First-principles data

MACE-MPA-0 (machine-learned potential) predicts that Mg4Bi2O (I4/mmm, tetragonal) has a formation energy of -0.89 eV per atom.
HSE06 predicts that SrCaLa2Rh (P4/mmm, tetragonal) has a formation energy of -0.38 eV per atom.
PBEsol gives RbGaBr2Cl (P-1, triclinic) a formation energy of -1.41 eV per atom.
LDA predicts that CuInSiS4 (I-4) has a formation energy of -0.67 eV per atom.
MS1 gives IrPtAl2 (Fm-3m) a formation energy of -0.97 eV per atom.
PBEsol gives Ca2CdO3 (Immm) a formation energy of -2.14 eV per atom.
PBEsol gives Lu3ScB8 (P6/mmm) a formation energy of -0.78 eV per atom.
MACE-MPA-0 (machine-learned potential) predicts that WAu5 (Cmmm, orthorhombic) has a formation energy of 0.36 eV per atom.
SCAN gives La2ScAu (P4mm) (remark: doubtful: it relaxed to a cell whose proportions differ from the given one's by over 8%) a formation energy of -0.51 eV per atom.
r2SCAN+D3(BJ) predicts that Al4PAs3 (Pmm2) has a formation energy of -0.63 eV per atom.
r2SCAN gives ordered Cd0.25Hg0.5Zn0.25Te (Pm, monoclinic) a formation energy of -0.36 eV per atom.
AM05 predicts that ordered W0.5Mo0.5Co (Cmmm, orthorhombic) (remark: doubtful: it includes the strain energy of another functional's geometry) has a formation energy of 0.01 eV per atom.
PBEsol gives TiZnIn2 (P4/mmm, tetragonal) a formation energy of -0.16 eV per atom.
optB88-vdW gives VWGe4 (C2/m) (remark: doubtful: it includes the strain energy of another functional's geometry) a formation energy of 0.04 eV per atom.
RPA@PBEsol predicts that ZrIrNiSi2 (I-4m2, tetragonal) (remark: doubtful: it includes the strain energy of another functional's geometry) has a formation energy of -0.82 eV per atom.
PBEsol predicts that ordered Mg0.5Cd0.5O (R-3m, rhombohedral) has a formation energy of -1.90 eV per atom.
HSE06 gives Cu4TiTe2S2 (Fmm2, orthorhombic) a formation energy of -0.57 eV per atom.
optB88-vdW predicts that ordered Cs0.2Rb0.8I0.2Cl0.8 (Imm2, orthorhombic) (remark: doubtful: it includes the strain energy of another functional's geometry) has a formation energy of -2.12 eV per atom.
LDA predicts that MgZnIn2F6 (Fm-3m) has a formation energy of -2.53 eV per atom.
r2SCAN gives CaMg3O2S2 (C2, monoclinic) a formation energy of -2.28 eV per atom.
MACE-MPA-0 (machine-learned potential) predicts that SnHfO3 (R-3c, rhombohedral) has a formation energy of -2.64 eV per atom.
WC gives TaIr2Ga (I4/mmm, tetragonal) (remark: doubtful: it includes the strain energy of another functional's geometry) a formation energy of -0.58 eV per atom.
rVV10 predicts that CuCdI3 (C2/m, monoclinic) has a formation energy of -0.69 eV per atom.
LDA predicts that AgCuAl2S4 (I-4) (remark: doubtful: it includes the strain energy of another functional's geometry) has a formation energy of -0.90 eV per atom.
OFR2 predicts that Pb2C (I-4m2, tetragonal) has a formation energy of 0.97 eV per atom.
r2SCAN+SOC predicts that Sr3YAl8 (P3m1, trigonal) has a formation energy of -0.32 eV per atom.
HSE06 gives IrPt3Sn8 (Pm-3m, cubic) a formation energy of -0.50 eV per atom.
MS-B86bl gives LaAu2ZnAl (I-4m2, tetragonal) a formation energy of -0.73 eV per atom.
RPA@r2SCAN gives 2H-tungsten(IV) selenide a formation energy of -0.63 eV per atom. Experiment gives it a formation enthalpy of -185.3 kJ/mol (298 K).
r2SCAN+D3(BJ) gives YHgNS (R-3m, rhombohedral) a formation energy of -0.70 eV per atom.
r2SCAN predicts that AgIn2AlF6 (Fm-3m, cubic) has a formation energy of -2.51 eV per atom.
optB86b-vdW gives Ga3BNAs3 (Amm2, orthorhombic) (remark: doubtful: it includes the strain energy of another functional's geometry) a formation energy of -0.15 eV per atom.